cadmium zinc sulfide (CdZn₃S₄) [#31], (100) surface, 9.6 Å film | MS0 | theoretical smallest direct gap 2.751 eV [expt.: Cd0.25Zn0.75S (alloy, P63mc): band gap = 3.2 eV (film, optical absorption)]
Hf-Zr-Zn compound HfZrZn₄, (100) surface slab, about 8 Å thick ({11-20} on the underlying hexagonal axes) | PBEsol | density of states within about 0.2 eV of the Fermi level 1.056 states/eV per atom
Fe₂Ti₃Zr₆Hf₃Se₄ [#157] | PET-OMat-S (machine-learned potential) | energy of formation -0.58 eV per atom
matlockite-type BaFI [P4/nmm], neutral I vacancy, 24-atom cell | r2SCAN (remark: doubtful) | net spin moment of the cell 0.999 μB
ScZrN [P3m1], P substituting for N, 1 in 9 | LDA | density of states within about 0.4 eV of the Fermi level 0.784 states/eV per atom
zirconium aluminum nitride (Zr₆AlN) [#148] | N12 | density of states within about 0.2 eV of the Fermi level 0.984 states/eV per atom
YSiTe3 [P-31m], sheet, 1 layer | HSE06+D3 | ionization potential 6.17 eV
zirconium titanium tin sulfide (ZrTiSnS₆), substitutional Sb impurity at the S site (Sb_S) (site 1 of 2) in a sheet, 1 in 24 | TM (remark: doubtful) | work function 5.57 eV
In₄P₂AsSb [#8] | mBEEF | theoretical gap between filled and empty levels 0.000 eV
yttrium scandium indium nitride (Y₂Sc₃InN₆) [#47] | DD-RSH-CAM | theoretical widest gap near the Fermi level 1.605 eV | theoretical gap between filled and empty levels 1.605 eV
SrNi4In2 [I4/mcm], Sn substituting for In, 1 in 8 | r2SCAN | substitution energy -0.33 eV
cesium gold zinc telluride (CsAuZnTe₂) [#67], substitutional Hg impurity at the Au site (Hg_Au), 25% Hg | r2SCAN | lattice constant a 6.536 Å | lattice constant b 14.77 Å | lattice constant c 7.455 Å | mean distance from the doped site to its 2 nearest neighbours 3.027 Å | change in volume per atom 2.307 %
ZnAs2 [P21/c], Mn substituting for As (site 3 of 4), 1 in 16 | PBE0 | theoretical widest gap near the Fermi level 1.309 eV | theoretical gap between filled and empty levels 1.309 eV | net spin moment of the cell 4 μB | largest spin moment on one atom 4.220 μB [expt.: undoped ZnAs2 (P21/c): band gap = 0.92 eV]
Bi₂YbO₄I [#123] | PBEsol | density of states within about 0.4 eV of the Fermi level 0.472 states/eV per atom
NaSO₂ [#13], (001) surface, 11.5 Å film | HSE06 | theoretical band gap 0.00 eV
Hf-Ni-Sn compound Hf₂Ni₉Sn [#123], neutral Ni-on-Sn antisite defect (Ni_Sn), 48-atom cell | PBEsol | density of states within about 0.4 eV of the Fermi level 0.719 states/eV per atom | spin polarisation near the Fermi level -8.28 % | net spin moment of the cell 1.314 μB | largest spin moment on one atom 0.619 μB